| crystal | space group | theory | formation energy [eV per atom] | observed |
|---|---|---|---|---|
| NbBeB | P6₃/mmc, No. 194 | DFT (r2SCAN) | -0.70 | - |
| CaCuP | P6₃/mmc, No. 194 | r2SCAN+rVV10 | -1.00 | - |
| NaIr2O6 | P-31m | DFT (PBEsol) | -0.93 | - |
| Na2SnTeO6 | R-3 | hybrid DFT (HSE06) | -1.46 | - |
| filled skutterudite YRu₄P₁₂ | - | DFT (r2SCAN) | -0.72 | - |
| KAgO₂ | Cmcm, No. 63 | r2SCAN+rVV10 | -0.80 | - |
| MgAlSiN₃ | Cc, No. 9 | DFT (PBEsol) | -1.34 | - |
| tungsten dioxide (WO₂) | I4₁/amd, No. 141 | DFT (r2SCAN) | -1.88 | WO2 (P21/c): formation enthalpy = -563 kJ/mol (298 K) |
| molybdenum(VI) oxide (MoO₃) | Cc, No. 9 | r2SCAN+rVV10 | -2.06 | MoO3 (Pnma): formation enthalpy = -176.5 kcal/mol (291 K) |
| ThBC | C2/m | r2SCAN+rVV10 | -0.58 | - |
| NaVN₂ | I4̄2d, No. 122 | DFT (r2SCAN) | -0.90 | - |
| sodium orthoniobate (Na₃NbO₄) | R3m, No. 160 | DFT (r2SCAN) | -2.31 | - |
| RuTeSe | P2₁3, No. 198 | DFT (r2SCAN) | -0.45 | - |
| GaSbO4 | Pmc21 | hybrid DFT (HSE06) | -1.57 | - |
| YNi₂Bi₂ | P3̄m1, No. 164 | DFT (r2SCAN) | -0.25 | - |
| SrMgIn₃ | I4̄m2, No. 119 | DFT (r2SCAN) | -0.44 | - |
| NaAsTe₂ | Cc, No. 9 | r2SCAN+rVV10 | -0.42 | - |
| CsK₂As₇P₄ | P1̄, No. 2 | r2SCAN+rVV10 | -0.32 | - |
| NaLiH2 | R-3m | DFT (r2SCAN) | -0.33 | - |
| BeCN₂ | Cm, No. 8 | hybrid DFT (HSE06) | -0.45 | - |
| ThAl₂ | I4₁/amd, No. 141 | DFT (r2SCAN) | -0.50 | ThAl2 (P6/mmm): formation enthalpy = -140 kJ/mol (298 K, direct synthesis calorimetry) |
| (H₃O)BF₄ | R3, No. 146 | r2SCAN+rVV10 | -2.14 | - |
| RhSbSe | P2₁3, No. 198 | r2SCAN+rVV10 | -0.65 | - |
| NaLa3S4 | Pm-3m | r2SCAN+rVV10 | -2.31 | - |
| Y₃Se₂I₂ | R3̄m, No. 166 | r2SCAN+rVV10 | -1.81 | - |
| LaCuS₂ | P2₁/c, No. 14 | DFT (r2SCAN) | -1.69 | - |
| Li₂GeWO₆ | C2, No. 5 | DFT (r2SCAN) | -2.10 | - |
| ScRhO₃ | R3c, No. 161 | r2SCAN+rVV10 | -2.41 | - |
| LiSr₂CuH₆ | Fm3̄m, No. 225 | r2SCAN+rVV10 | -0.50 | - |
| AcNiPb | P6̄m2, No. 187 | DFT (r2SCAN) | -0.40 | - |
| Cs₂Li₂ZrTe₄ | C2/m, No. 12 | DFT (PBEsol) | -1.04 | - |
| SrPtP₂ | Cmcm, No. 63 | DFT (r2SCAN) | -1.01 | - |